Calculated properties

tetragonal Ni4LuP2 (No. 136), biaxially strained by +1.5% in the (100) plane | DFT (r2SCAN) | volume per atom: 12.6 A^3/atom
rhombohedral ordered Ta0.25Nb0.75N (No. 166) | revTPSS | D(E) averaged from about 0.2 eV below to about 0.2 eV above E_F: 0.436 states/eV per atom
HfWO4 (Pc), +0.8% biaxial strain in the (010) plane | DFT (PBE) | longest Hf bond length in the first coordination shell: 2.194 angstrom | (010) out-of-plane strain: -0.730 %
trigonal ordered GaP0.5As0.5 (No. 156), +4.5% (0001) biaxial strain, out-of-plane dimension fixed | DFT (r2SCAN) | calculated direct gap E_g,dir: 0.721 eV; vs measured: GaP0.5As0.5 (alloy, F-43m): smallest direct gap 2.04 eV (polycrystal, 1e+17 carriers per cm³, 300 K, electroreflectance)
Cu2GeTe3 (Imm2) | DFT (PBEsol) | volume per atom: 26.2 A^3/atom
B3AlN2P2 (P3m1) | DFT (PBEsol) (remark: without LO-TO splitting) | ω_max(Γ): 962 cm-1
Sn8Ge7C (F-43m) | DFT (PBEsol) | lowest ω_opt(Γ) (< 0 if imaginary): 35.92 cm-1
tetragonal GeSn2 (No. 119) | PET-OMat-S (machine-learned potential) (remark: without LO-TO splitting) | ω_max(Γ): 210 cm-1
trigonal SnNbS2Se2 (No. 156), +1.6% (0001) biaxial strain, out-of-plane dimension fixed | rev-vdW-DF2 | D(E) averaged from about 0.2 eV below to about 0.2 eV above E_F: 0.457 states/eV per atom | elastic strain energy: 5.436 meV atom⁻¹ | mean in-plane stress σ_∥ (positive = tensile): 2.372 GPa
ScAg2Cd (Fm-3m) | DFT (PBE) | calculated electronic band gap: 0.00 eV
SnPbO2, 2D slab, +0.5% in-plane uniaxial strain perpendicular to the shortest lattice vector | hybrid DFT (HSE06) | VBM depth below vacuum: 5.17 eV
trigonal Hf3LaSrLiO9 (No. 156) | DFT (PBEsol) | m_e*: 1.38 m₀
orthorhombic NiCoGeSi (No. 26) | DFT (PBEsol) | volume per atom: 12.3 A^3/atom
rhombohedral AlAuZnO4 (No. 160), at a pressure of 16 GPa | DFT (LDA) | volume per atom: 10.3 A^3/atom
rocksalt iron(II) oxide, under uniaxial strain of +1.5% in the [111] direction | DFT (PBE) | calculated electronic band gap: 0.00 eV
tetragonal CuSn2O3 (No. 129) | hybrid DFT (HSE06) | calculated electronic band gap: 0.00 eV
rhombohedral Ag3InO2 (No. 166), at a pressure of 7.5 GPa | DFT (PBE) | D(E) averaged from about 0.2 eV below to about 0.2 eV above E_F: 0.186 states/eV per atom
rhombohedral SnPb (No. 166), biaxially strained by -3% in the (10-10) plane | DFT (PBE) | (10-10) out-of-plane strain: 5.240 %
tetragonal ordered Zn0.5Hg0.5I2 (No. 115), under uniaxial strain of -0.8% in the [100] direction | PBE+D3(BJ) | calculated electronic band gap: 1.55 eV
rhombohedral NiMn2CoFe4 (No. 160) | DFT (LDA) | density: 9.097 g/cm^3 | mean nearest-neighbour distance: 2.334 angstrom | a-axis lattice constant: 3.871 angstrom | lattice parameter c: 19.03 angstrom | mean distance d_avg of the 14 nearest atoms from the Mn site: 2.529 angstrom
trigonal ordered WS1.5Te0.5 (No. 156), ordered, space group P3m1, 20% unlike pairs | DFT (LDA) | volume per atom: 18.7 A^3/atom
tetragonal Pb4Pt (No. 125) | DFT (PBE) | D(E) averaged from about 0.2 eV below to about 0.2 eV above E_F: 0.532 states/eV per atom
hexagonal gadolinium oxide (No. 164), under uniaxial strain of +1.6% in the [0001] direction | DFT (LDA) | maximum local spin moment: 6.877 μB
sulvanite copper niobium sulfide (No. 215), +2% strain along [001], no Poisson relaxation | DFT (r2SCAN) | lowest ω_opt(Γ) (< 0 if imaginary): 75.54 cm-1
orthorhombic NbZrHf2O8 (No. 21) | DFT (PBEsol) | formation enthalpy: -3.31 eV atom⁻¹
orthorhombic ordered Mg0.75Hg0.25O (No. 65), -2.25% (100) biaxial strain, out-of-plane dimension fixed | SCAN | elastic strain energy: 13.91 meV atom⁻¹ | mean in-plane stress σ_∥ (positive = tensile): -9.206 GPa
orthorhombic ordered PdGe0.5Si0.5 (No. 26) | PET-MAD-S 1.6 (machine-learned potential) | volume per atom: 15.5 A^3/atom
rhombohedral Mn2Te3 (No. 148) | revTPSS | calculated electronic band gap: 0.00 eV
monoclinic SnSi2O6 (No. 5), -2.4% (001) biaxial strain, out-of-plane dimension fixed | DFT (PBE) | m_e*: 0.57 m₀
monoclinic ordered WS1.25Se0.75 (No. 6) | GFN1-xTB (tight binding) (remark: doubtful: it relaxed to a cell whose proportions differ from the given one's by over 8%) | hole effective mass m_h* harmonically averaged over directions: 0.701 m₀
α-magnesium, biaxially strained by +2% in the (0001) plane | DFT (PBEsol) | volume per atom: 23.2 A^3/atom; vs measured: unstrained Mg (P63/mmc): volume 23.24 Å³/atom (diffraction)
tetragonal palladium (No. 139) | EAM (force field) (remark: doubtful: it relaxed to a cell whose proportions differ from the given one's by over 8%) | G_VRH: 24.37 GPa | Hill-averaged Young's modulus: 70.21 GPa | energy with respect to the hexagonal close-packed structure: 22.80 meV atom⁻¹ | polycrystalline Poisson's ratio ν (Hill average): 0.440; vs measured: Pd (Fm-3m): Poisson's ratio 0.39 (296 K, annealed); Pd (fcc, Fm-3m): shear modulus 43.6 GPa, Young's modulus 115 GPa (293 K, static)